Computed values

NiRuF6 in P312 by OFR2 -> net magnetic moment 0.5 μB per atom
Co2Pt in Cmcm, ε_[100] = -2.4%, uniaxial by LDA -> net magnetic moment 1.3 μB per atom
TiCr2VC2 in P63/mmc by PBEsol (remark: doubtful) -> net magnetic moment 0.1 μB per atom
ZnMn2TiO6 in R3, (0001) in-plane biaxial strain of +1.5% by rMS-RPBEl -> net magnetic moment 0.2 μB per atom
Ni3Co4 in I4/mmm by r2SCAN -> net magnetic moment 1.4 μB per atom
Ba3FeSb2O6 in P-3m1 by r2SCAN -> net magnetic moment 0.4 μB per atom
tetrataenite (NiFe), +2.25% shear deformation between [001] and [110] by r2SCAN+SOC -> net magnetic moment 1.7 μB per atom [measured: unstrained Fe0.5Ni0.5 (alloy, Fm-3m): saturation moment per atom = 1.65 μB (magnetisation)]
CoCuO4 in I41md, fixed IrCuO4 cell by PBEsol -> net magnetic moment 0.4 μB per atom
GdAuOSe in P4/nmm by r2SCANh -> net magnetic moment 1.8 μB per atom
CuMnO2 in P-1, +2% biaxial strain in the (001) plane by HSEsol -> net magnetic moment 0.0 μB per atom
CaCoNiPb2 in P42/mmc by WC -> net magnetic moment 0.2 μB per atom
CdFeC2O6 in R-3, collinear AFM, moments changing sign from one (0001) plane to the next by r2SCAN -> net magnetic moment 0.0 μB per atom
NaAgMnTe2 in Cm, under 1.5 GPa by PBEsol -> net magnetic moment 0.0 μB per atom
Rh2Ni7 in Fmmm by PBEsol+SOC -> net magnetic moment 0.7 μB per atom
MoAu5 in P-62m, +2% biaxial strain in the (0001) plane, other dimensions held by PBEsol -> net magnetic moment 0.1 μB per atom
hexagonal Mn5Ge3 in P63/mcm, (0001) in-plane biaxial strain of -2.4% by PBEsol -> net magnetic moment 1.5 μB per atom [measured: Mn5Ge3 (P63/mcm): net moment = 1.62 μB/atom (on a bulk sample)]
CrCo2Te4 in C2/m, fixed CrRh2Te4 cell by PBEsol+SOC -> net magnetic moment 0.6 μB per atom
CoAu2Ga2 in P3m1 by r2SCAN+SOC -> net magnetic moment 0.3 μB per atom
MnCo7 in Fm-3m, under 9 GPa by LDA -> net magnetic moment 1.1 μB per atom
Fe3Co2Ni7 in C2 by mBEEF -> net magnetic moment 1.4 μB per atom
TiFeN in P4/nmm, spin spiral, turn angle 90° by AM05 -> net magnetic moment 0.0 μB per atom
UAg2Si2 in I4/mmm by LDA -> net magnetic moment 0.0 μB per atom
Co4Fe3Ni in P-4m2, under 6 GPa by r2SCAN -> net magnetic moment 2.0 μB per atom
VTi2Si2C5 in P3m1, on the lattice of NbTi2Si2C5 by SOGGA11 -> net magnetic moment 0.0 μB per atom